DFT results

With r2SCAN+SOC, we obtain for tetragonal F2 S1 Sn1 (P4/mmm) a V/N of 20.6 Å3/atom.

Calculations on Ba3ZrPb2O9 (P4/mmm) with DFT (PBEsol) (remark: without LO-TO splitting) yield a highest-frequency Γ mode without LO–TO splitting of 672 1/cm.

Calculations on monoclinic Ag1 H4 Na3 O4 (Cm) with DFT (PBE) yield an electron effective mass of 0.42 mₑ.

With PET-OMAD-S (machine-learned potential), we obtain for HfTi2Mo3N6 (P3m1) a Voigt–Reuss–Hill shear modulus of 173.9 GPa, a Hill Young's modulus E_H of 437.5 GPa, a C11 of 473.1 GPa, a C12 of 160.2 GPa, a C13 of 214.6 GPa and a C33 of 622.7 GPa.

With DFT (PBEsol), we obtain for trigonal Cs1 F6 Ti1 Tl1 (P3m1) (-1% uniaxial strain along [11-20]) (remark: doubtful) a harmonic average of the effective mass of holes over crystal directions of 2.631 mₑ.

With vdW-DF-cx, we obtain for orthorhombic ordered Hf0.5Ti0.5Se2 (Cmmm) a formation enthalpy of -1.08 eV/atom.

With HSE06@PBE, we obtain for HfSi5N8 (R-3m) (on the lattice of GeSi5N8) a theoretical direct gap E_g,dir of 3.202 eV.

With DFT (PBE), we obtain for tetragonal ordered Sn0.2Si0.8C (I-4m2) (+5.4% shear strain between [100] and [001]) (remark: doubtful) a static dielectric constant κ of 11.4.

Calculations on rhombohedral ordered ZnS0.6Se0.2Te0.2 (R3m) (-2.4% biaxial strain in the (0001) plane) with DFT (PBE) yield a total energy per atom referenced to zero strain of 10.91 meV atom⁻¹ and a mean biaxial stress (tension positive) of -3.191 GPa.

Calculations on monoclinic F2 Ge2 O1 (C2/m) with vdW-DF-cx yield a theoretical band-gap energy of 3.09 eV.

With DFT (PBEsol), we obtain for In2GaP3 (P3m1) (+3.6% shear strain between [1-100] and [11-20]) a mean nearest-neighbor separation of 2.439 Å, a shortest Ga–neighbor distance in the first coordination shell of 2.350 Å and a distance from gallium to the furthest atom in its first coordination sphere of 2.468 Å.

Calculations on rhombohedral B2 Cd1 O6 Zr1 (R-3) (+2% biaxial strain in the (0001) plane, other dimensions held) with rVV10 yield an electron effective mass of 0.64 mₑ.

Calculations on cubic ordered AgI0.75Cl0.25 (Pm-3m) with PET-MAD-S 1.6+D3(BJ) (machine-learned potential) yield a B_0 of 41 GPa.

With DFT (PBEsol), we obtain for orthorhombic O6 Pb2 Sc1 Ta1 (Pmm2) an electron effective mass of 0.32 mₑ.

With GFN1-xTB (tight binding), we obtain for CaF2-type cobalt disilicide (-4.5% biaxial strain in the (001) plane) a minimum optical phonon frequency ω_min at the Γ point (imaginary modes negative) of 264.1 1/cm.

With DFT (PBE), we obtain for monoclinic Co1 Cr1 Ge2 (P2_1) (-1% uniaxial strain along [001]) a lattice constant a of 4.757 Å, a b lattice parameter of 4.653 Å, a cell parameter along the c axis of 4.709 Å, a D_calc of 8.162 g cm⁻³, a mean nearest-neighbor separation of 2.393 Å and a shortest Co–neighbor distance in the first coordination shell of 2.367 Å.

With rev-vdW-DF2, we obtain for hexagonal Mo1 Se2 Te2 Ti1 (P-6m2) a D_calc of 6.586 g cm⁻³, a mean nearest-neighbor separation of 2.662 Å, a lattice constant a of 3.455 Å, a cell parameter along the c axis of 13.59 Å and an average Ti-site bond length (6 nearest neighbors) of 2.749 Å.

With rSCAN, we obtain for tetragonal Ga2 K1 Zn2 (P4/nmm) a theoretical band-gap energy of 0.00 eV.

Calculations on rhombohedral Br1 K1 La1 N1 (R3m) (-0.8% biaxial strain in the (11-20) plane) with AM05 yield a total energy per atom referenced to zero strain of 0.752 meV atom⁻¹ and a mean biaxial stress (tension positive) of -0.615 GPa.

Calculations on tetragonal ordered ZnS0.5Se0.5 (P-4m2) (-1.2% uniaxial strain along [001]) with DFT-LDA yield a theoretical direct gap E_g,dir of 1.558 eV.

With SevenNet-l3i5 (machine-learned potential), we obtain for BaLaSn2O6 (R32) (remark: without LO-TO splitting) a highest-frequency Γ mode without LO–TO splitting of 441 1/cm.

With HSE06@PBE, we obtain for MgCd5Se3Te3 (P3m1) (-1% uniaxial strain along [0001]) a theoretical direct gap E_g,dir of 1.085 eV.

With DFT (PBEsol), we obtain for tetragonal Fe5 Ni2 Pt3 (P4/mmm) (at 10 GPa) a density of states within about 0.2 eV of the Fermi energy of 0.697 states/eV per atom, a spin polarization ratio near the Fermi energy of -37.48 % and a largest local magnetic moment (spin contribution) of 2.677 Bohr magnetons.

With DFT-LDA, we obtain for TiO2-II (Pbcn) (-1% uniaxial strain along [010]) a theoretical band-gap energy of 2.50 eV. Measurements on TiO2 (Pbcn) find an optical gap of 3.18 eV (nanostructure, roughly, taken as an indirect gap, at an unstated temperature, by EELS and diffuse reflectance, on a nanocrystalline powder).

With revTPSS, we obtain for cubic MoC (Fm-3m) (at 3 GPa) a V/N of 10.2 Å3/atom.

Calculations on rhombohedral Mo1 N3 Ta1 W1 (R3) (+3% biaxial strain in the (0001) plane) with PET-MAD-S 1.6 (machine-learned potential) yield a V/N of 10.8 Å3/atom.

With revPBE+D3(BJ), we obtain for tetragonal Au2 O4 Zn1 (I4_1/amd) a minimum optical phonon frequency ω_min at the Γ point (imaginary modes negative) of 46.06 1/cm.

Calculations on cubic Co1 Fe1 Mn2 (Fm-3m) with MACE-MPA-0 (machine-learned potential) yield a B_0 of 150 GPa.

Calculations on cubic Ag1 Cu1 Ni1 Sn1 (F-43m) with WC yield a formation enthalpy of 0.09 eV/atom.

With DFT (PBEsol), we obtain for orthorhombic Fe3 P4 Pt3 Sc1 (Amm2) (spins ferromagnetic) a density of states within about 0.4 eV of the Fermi energy of 0.569 states/eV per atom, a spin polarization ratio near the Fermi energy of -5.46 % and a largest local magnetic moment (spin contribution) of 0.484 Bohr magnetons.

With hybrid DFT (HSE06), we obtain for tetragonal B1 Ga1 P2 (P-4m2) a theoretical band-gap energy of 1.09 eV.

Calculations on B2 ruthenium monoaluminide (Pm-3m) with DFT (PBEsol) yield a density of states within about 0.2 eV of the Fermi energy of 0.768 states/eV per atom, a mean Fermi velocity ⟨v_F⟩ of 5.705 10⁵ m/s, a Voigt–Reuss–Hill shear modulus of 115.5 GPa, a Hill Young's modulus E_H of 294.8 GPa, a C11 of 338.7 GPa and a C12 of 160.5 GPa. Measurements on it find a shear modulus of 106 GPa (polycrystal, experimental column of Table 8) and a Young's modulus of 267 GPa (B2).